We ran r²SCAN on an O-on-N substitution (6-fold site) in SrHf₃N₄ (space group #194) (1 in 24) and found that its lattice parameter along the a axis is 3.260 Å, its lattice parameter c is 22.29 Å, its doped-site bond distance d_avg, averaged over the 6 nearest neighbours is 2.396 Å and its change in cell volume per atom is 0.230 %. We ran HSE06 on TiRhGe (space group #194) and found that its density of states within about 0.2 eV of the Fermi energy is 0.458 states/eV per atom. We ran WC on an In-on-Ta substitution in tantalum(V) oxide (space group #65) (1 in 12) (remark: doubtful: it includes the strain energy of another functional's geometry) and found that its substitution energy is 8.6 eV. When a Co-on-Ni substitution (9-fold site) in a sheet of TaNi₂Te₃ (1 in 12) is calculated with WC (remark: doubtful: the result may have an error that comes from the set-up or the analysis), the WF is 4.6 eV. When BaIr₂In₅(100) (space group #71) (10.9 Å film) is calculated with PBEsol, the density of states within about 0.2 eV of the Fermi energy is 0.534 states/eV per atom. We ran LDA on ordered HgTe₀.₅S₀.₅ (space group #1) (remark: doubtful: it includes the strain energy of another functional's geometry) and found that its excess enthalpy over a mechanical mixture of P3221 HgTe and P3221 HgS is 31.64 meV atom⁻¹. We ran HSE06 on a Fe-on-Cu substitution in Ag₂CuSnSe₄ (space group #82) (1 in 4) and found that its M_tot per cell is 3.972 μ_B and its maximum spin magnetic moment on a single atom is 3.846 μ_B. When TaW₄Mo (space group #164) is calculated with WC (remark: doubtful: it includes the strain energy of another functional's geometry), the formation energy per atom is -0.1 eV per atom. When YbAuIn(10-10) (space group #189) (20.2 Å film) is calculated with r²SCAN, the nearest-neighbor distance averaged over all atoms is 2.915 Å, the slab thickness between the outermost nuclei is 18.76 Å and the shortest interatomic distance is 2.831 Å. When Co2PtNi8 (space group C2/m) is calculated with BEEF-vdW (remark: doubtful: it includes the strain energy of another functional's geometry), the formation energy per atom is 0.0 eV per atom. We ran r²SCAN on the (001) surface of CsAgCl2 (space group Cmcm) (5.5 Å film) and found that its CBM depth below vacuum is 2.2 eV. We ran r2SCAN+rVV10 on SrCa₂Zn₃(110) (space group #123) (7.8 Å film) and found that its density of states within about 0.2 eV of the Fermi energy is 0.818 states/eV per atom. We ran PET-OMat-S+D3(BJ) (machine-learned potential) on a neutral vacant Ca site in portlandite (CaH₂O₂) (45-atom cell, from the pure elements) and found that its formation enthalpy is 10.0 eV. We ran r²SCAN on a Mn-on-Mo substitution in MoFe₄Pt (space group #216) (1 in 4) (remark: doubtful) and found that its lattice parameter along the a axis is 6.763 Å, its doped-site bond distance d_avg, averaged over the 16 nearest neighbours is 2.837 Å and its change in cell volume per atom is 0.804 %. We ran PBEsol on an In-on-Au substitution (site 3 of 4) in Au₄Ga₃Sb₃ (space group #156) (1 in 12) and found that its density of states within about 0.4 eV of the Fermi energy is 0.373 states/eV per atom. We ran r²SCAN on Co₃PdNi(11-20) (space group #160) (7.6 Å film) and found that its WF is 4.4 eV. We ran HSE06 on BaNiGa₂(001) (space group #63) (14.1 Å film) (remark: doubtful: it includes the strain energy of another functional's geometry) and found that its surface energy is 0.9 J/m^2. When PdAu₈ (space group #139) is calculated with PET-MAD-S 1.6 (machine-learned potential), the bulk modulus B is 121 GPa. We ran r2SCAN+rVV10 on a neutral vacant Rh site (site 2 of 3) in La₂MnRh₄Ge₃ (space group #115) (30-atom cell) (remark: not the ground state) and found that its density of states within about 0.4 eV of the Fermi energy is 0.575 states/eV per atom, its spin polarization around the Fermi energy is -4.48 %, its M_tot per cell is 12.26 μ_B and its maximum spin magnetic moment on a single atom is 4.031 μ_B. When Ti₂Sn(001) (space group #63) (4.4 Å film) is calculated with r2SCAN+D3(BJ), the surface energy is 2.0 J/m^2. We ran PBEsol on wurtzite GaN (space group P63mc) and found that its VRH shear modulus G is 108.1 GPa, its aggregate Young's modulus Y (VRH) is 272.1 GPa, its elastic stiffness constant C11 is 345.4 GPa, its elastic stiffness constant C12 is 127.1 GPa, its elastic stiffness constant C13 is 91.43 GPa and its elastic stiffness constant C33 is 383.0 GPa. In experiments on it, the shear modulus is 120 GPa (isotropic average), the Young's modulus is 294 GPa, the C11 is 390 GPa (single crystal, 300 K), the C12 is 145 GPa (298 K), the C13 is 106 GPa (single crystal, 300 K) and the C33 is 400 GPa (298 K). When the (101) surface of CaNi4Sn2 (space group I4/mcm) (8.1 Å film) is calculated with PBEsol, the WF is 4.0 eV. When a neutral O vacancy (site 4 of 6) in RbMnO2 (space group P-1) (24-atom cell, from the pure elements) is calculated with PBEsol (remark: not the ground state; doubtful: the run may have ended in a false, metastable or unconverged electronic or spin state), the formation enthalpy is 4.2 eV. We ran r²SCAN on a Zn-on-Fe substitution in SrLaFeSnO₆ (space group #7) (1 in 4) (remark: not the ground state) and found that its M_tot per cell is 14 μ_B and its maximum spin magnetic moment on a single atom is 3.902 μ_B. We ran r²SCAN on CoPdNi₂(11-20) (space group #156) (3.9 Å film) and found that its density of states within about 0.2 eV of the Fermi energy is 0.827 states/eV per atom, its spin polarization around the Fermi energy is -59.76 % and its maximum spin magnetic moment on a single atom is 2.226 μ_B. We ran r²SCAN on V₂AgS₄ (space group #44) and found that its volume per atom is 19 Å3/atom. We ran rVV10 on a Bi-on-Ge substitution in germanium difluoride (space group #19) (1 in 8) and found that its substitution energy is 1.3 eV. We ran r2SCAN+D3(BJ) on Ta4Ru (space group C2/m) and found that its density of states within about 0.4 eV of the Fermi energy is 0.633 states/eV per atom. We ran PBEsol+DMFT on Pb substituting for Ge in Cu2Sb-type MnAlGe (space group P4/nmm) (1 in 8) and found that its maximum PM-phase persistent d-shell moment is 2.277 μ_B and its maximum instantaneous local moment of a d shell is 2.794 μ_B. We ran PBEsol on ordered Cd₀.₇₅Hg₀.₂₅Se(010) (space group #31) (14.9 Å film) and found that its ionization potential is 5.6 eV. When CuHgF5 (space group P-1) is calculated with PBEsol+DMFT, the maximum PM-phase persistent d-shell moment is 1.835 μ_B and the maximum instantaneous local moment of a d shell is 1.875 μ_B. When TiNb₃C₂As₂(11-20) (space group #156) (4.9 Å film) is calculated with r2SCAN+rVV10, the density of states within about 0.2 eV of the Fermi energy is 0.478 states/eV per atom.